{"formula": "trigonal Ag1 Au2 Cu9", "sg": "No. 164", "xc": "HSE06 hybrid DFT", "formation energy from the elements [eV atom⁻¹]": -0.03}
{"formula": "orthorhombic Se1 Sn3 Sr1 Te3", "sg": "No. 38", "xc": "r2SCAN meta-GGA", "formation energy from the elements [eV atom⁻¹]": -0.72}
{"formula": "tetragonal BaTiO3", "sg": "P4mm", "xc": "AM05", "formation energy from the elements [eV atom⁻¹]": -3.10, "observed": "formation enthalpy -1660 kJ/mol (298 K, Barin's thermochemical tables)"}
{"formula": "orthorhombic Al3 Mo3 Nb1 Ta2 Ti3", "sg": "No. 35", "xc": "r2SCAN meta-GGA", "formation energy from the elements [eV atom⁻¹]": -0.31}
{"formula": "rhombohedral Sc2 Se1 Te1", "sg": "No. 160", "xc": "DFT-LDA", "formation energy from the elements [eV atom⁻¹]": -1.41}
{"formula": "tetragonal Cu1 Ga5 Hf1", "sg": "No. 123", "xc": "WC", "formation energy from the elements [eV atom⁻¹]": -0.22}
{"formula": "Ag4Sn2S2Te3Se", "sg": "P1", "xc": "HSE06 hybrid DFT", "formation energy from the elements [eV atom⁻¹]": -0.25}
{"formula": "tetragonal Ag4 As1 Cu1 Ga1", "sg": "No. 123", "xc": "r2SCAN-L", "formation energy from the elements [eV atom⁻¹]": 0.12}